DFT results

| crystal | space group | case | functional | remark | result | measured |
|---|---|---|---|---|---|---|
| Y2WMoGe2C | Cm | -1.5% uniaxial strain along [001] | PET-OMAD-S (machine-learned potential) | - | energy relative to the unstrained cell 1.345 meV/atom; uniaxial stress, positive in tension -1.675 GPa | - |
| wurtzite ZnTe | P63mc | -2% uniaxial strain along [11-20] | r²SCAN | - | mean electron mass 0.12 m_e | unstrained ZnTe (F-43m): electron mass = 0.13 m_e |
| Mg₃Cd₂ZnS₆ | P4̄m2 | - | r²SCAN | - | energy of formation -1.25 eV/atom | - |
| RbAgC₂ | P4/mmm | - | SOGGA11 | doubtful: it relaxed to a cell whose proportions differ from the given one's by over 8% | elastic constant C33 175.3 GPa; elastic constant C44 2.01 GPa; Poisson's ratio (Hill average) 0.288 | - |
| Sr₃NbFe₂S₉ | P3̄m1 | - | DFT-LDA | - | density of states within about 0.4 eV of the Fermi level 0.677 states/eV per atom; spin polarisation near the Fermi level -38.74 %; largest spin moment on one atom 2.619 μB | - |
| ordered MgYRh₂Sn₀.₅Si₁.₅ | C2/m | - | r2SCAN+SOC | doubtful: it includes the strain energy of another functional's geometry | energy relative to the Cm order 9.432 meV/atom | - |
| C₂H₆Hg₂O₆S₂ | C2/c | pressurized to 1.5 GPa | r2SCAN+D3(BJ) | - | volume 11.6 Å³/atom | - |
| CdBi₂S₄ | R3̄m | - | HSE06+D3 | - | theoretical smallest direct gap 1.673 eV; hole mass (harmonic mean over directions) 1.370 m_e | - |
| NiCu2Al4 | Cmmm | - | MS2 | doubtful: it includes the strain energy of another functional's geometry | energy of formation -0.33 eV/atom | - |
| NbNiGe | Pnma | +2% (001) biaxial strain, out-of-plane dimension fixed | r²SCAN | - | mean distance to the nearest neighbour 2.474 Å; shortest distance from Nb to its first shell of neighbours 2.709 Å; longest distance from Nb to its first shell of neighbours 3.462 Å | - |
| LiBSe2 | I-42d | -1.5% uniaxial strain along [001] | HSE | - | lattice constant a 5.680 Å; lattice constant c 8.673 Å; density 4.170 g/cm³; mean distance to the nearest neighbour 2.184 Å; shortest distance from Li to its first shell of neighbours 2.539 Å; longest distance from Li to its first shell of neighbours 2.539 Å | - |
| CdBi₂O₆ | C2/m | - | MACE-MPA-0 (machine-learned potential) | - | bulk modulus 86 GPa | - |